Calculated properties

According to MACE-MPA-0 (machine-learned potential), Mg5Zn3S8 [R3m, rhombohedral] has a volume of 17.5 Å3/atom.
According to MACE-MPA-0 (machine-learned potential), MgCuZn4O6 [P3m1, trigonal] (-3% biaxial strain in the (0001) plane) has a volume of 11.9 Å3/atom.
According to PBE+D3(BJ), BiSe [F-43m] has an E_form of 0.14 eV/atom. As measured, BiSe (P-3m1) has a formation enthalpy of -44 kJ/mol (298.15 K, solution calorimetry).
At the DFT (PBEsol) level, Cu2Ga2S3Se [C2, monoclinic] (C2 order with 42% unlike pairs) shows a ΔE relative to the C2 ordered structure (50% unlike pairs) of 3.735 meV atom⁻¹.
According to DFT (PBE), hexagonal epsilon-niobium mononitride (started as P63/mmc) has a volume of 10.9 Å3/atom. As measured, NbN (Fm-3m) has a volume of 10.50 Å³/atom (diffraction).
According to TPSS, SnSi7C8 [Pm, monoclinic] (remark: doubtful: it includes the strain energy of another functional's geometry) has an E_form of -0.17 eV/atom.
According to optB86b-vdW, W2S3Se [P3m1, trigonal] (remark: doubtful: it includes the strain energy of another functional's geometry) has an E_form of -0.86 eV/atom.
At the r²SCAN+rVV10 level, TeGeO4 [Cmmm, orthorhombic] shows an effective mass of electrons of 0.82 m_e.
At the DFT (PBE) level, Sr3NbRu2O9 [Cmmm, orthorhombic] (+1% biaxial strain in the (001) plane) shows a largest O–ligand distance in the first coordination shell of 2.035 Å and a strain along the (001) plane normal of -0.600 %.
At the MACE-MPA-0 (machine-learned potential) level, NiZnTe2 [R3m, rhombohedral] shows an E_form of -0.23 eV/atom.
According to HSEsol, Cd2SeTe [R3m, rhombohedral] (-1.5% biaxial strain in the (0001) plane) has a computed minimum direct band gap of 0.919 eV.
At the PBE+D3(BJ) level, Ge2CO2 [I-4m2, tetragonal] shows an a of 3.131 Å, a cell length c of 12.40 Å, a calculated density of 5.169 g/cc, a mean nearest-neighbour distance of 1.846 Å, a d_min(O–first shell) of 1.823 Å and a largest O–ligand distance in the first coordination shell of 1.823 Å.
According to PET-OMAD-S (machine-learned potential), Rb2SbNbO6 [Fm-3m, cubic] has a Voigt–Reuss–Hill shear modulus of 111.4 GPa, a polycrystalline Young's modulus (Hill) of 273.4 GPa, a C11 of 343.6 GPa, a C12 of 78.54 GPa, a C44 of 99.23 GPa and a Hill-averaged Poisson ratio of 0.227.
At the DFT (PBEsol) level, ZrNb3Si4 [Pmm2, orthorhombic] shows an E_form of -0.45 eV/atom.
At the DFT (LDA) level, TaMoSSe3 [P3m1, trigonal] (+1% biaxial strain in the (0001) plane) shows an average DOS within approximately ±0.2 eV of the Fermi level of 0.450 states/eV per atom.
According to DFT (LDA), MoVS4 [P-6m2] (at 2 GPa) has a net magnetic moment μ of 0.00 μB/atom.